Simulation summary

1. Ba2 S3 Sr1 [#164]: r2SCAN lattice parameter a 4.449 angstrom, c-axis length 10.93 angstrom, crystallographic density D_x 4.063 g/cm³, average nearest-neighbour interatomic distance 3.131 angstrom
2. Bi1 Cu2 Sn1 [#164], ordered P-3m1 structure with 50% unlike-atom pairs: r2SCAN lattice parameter a 4.255 angstrom, c-axis length 10.22 angstrom, crystallographic density D_x 9.425 g/cm³, average nearest-neighbour interatomic distance 2.637 angstrom
3. Cu1 Mg4 Pd3 [#69]: r2SCAN lattice parameter a 6.256 angstrom, cell length b 6.314 angstrom, c-axis length 12.65 angstrom, crystallographic density D_x 6.378 g/cm³, average nearest-neighbour interatomic distance 2.722 angstrom
4. Co2 La2 Mg1 [#65], FM spin arrangement: PBEsol lattice parameter a 3.927 angstrom, cell length b 14.39 angstrom, c-axis length 4.038 angstrom, crystallographic density D_x 6.114 g/cm³, average nearest-neighbour interatomic distance 2.681 angstrom
5. orthorhombic CaH2: PBEsol lattice parameter a 5.808 angstrom, cell length b 3.532 angstrom, c-axis length 6.682 angstrom, crystallographic density D_x 2.040 g/cm³, average nearest-neighbour interatomic distance 2.269 angstrom [experimental value: a = 5.97, b = 3.602, c = 6.834 Å (150 K, diffraction, on the paper's own axes), density = 1.9 g/cm³ (distorted PbCl2 type)]
6. V2B [I4/mcm], at 20 GPa: r2SCAN lattice parameter a 5.213 angstrom, c-axis length 4.301 angstrom, crystallographic density D_x 6.404 g/cm³, average nearest-neighbour interatomic distance 2.201 angstrom, min. V–1NN distance 2.227 angstrom, longest V–neighbour distance in the first coordination sphere 2.757 angstrom
7. Cd1 Mg1 O7 Zn5 [#160], under an applied pressure of 7.5 GPa: r2SCAN lattice parameter a 3.204 angstrom, c-axis length 55.95 angstrom, crystallographic density D_x 5.764 g/cm³, average nearest-neighbour interatomic distance 1.949 angstrom, min. Cd–1NN distance 2.131 angstrom, longest Cd–neighbour distance in the first coordination sphere 2.167 angstrom
8. Co4 Ga5 Rh1 [#123], under uniaxial strain of +1% in the [001] direction: PBEsol lattice parameter a 2.876 angstrom, c-axis length 14.37 angstrom, crystallographic density D_x 9.602 g/cm³, average nearest-neighbour interatomic distance 2.477 angstrom, min. Ga–1NN distance 2.461 angstrom, longest Ga–neighbour distance in the first coordination sphere 3.161 angstrom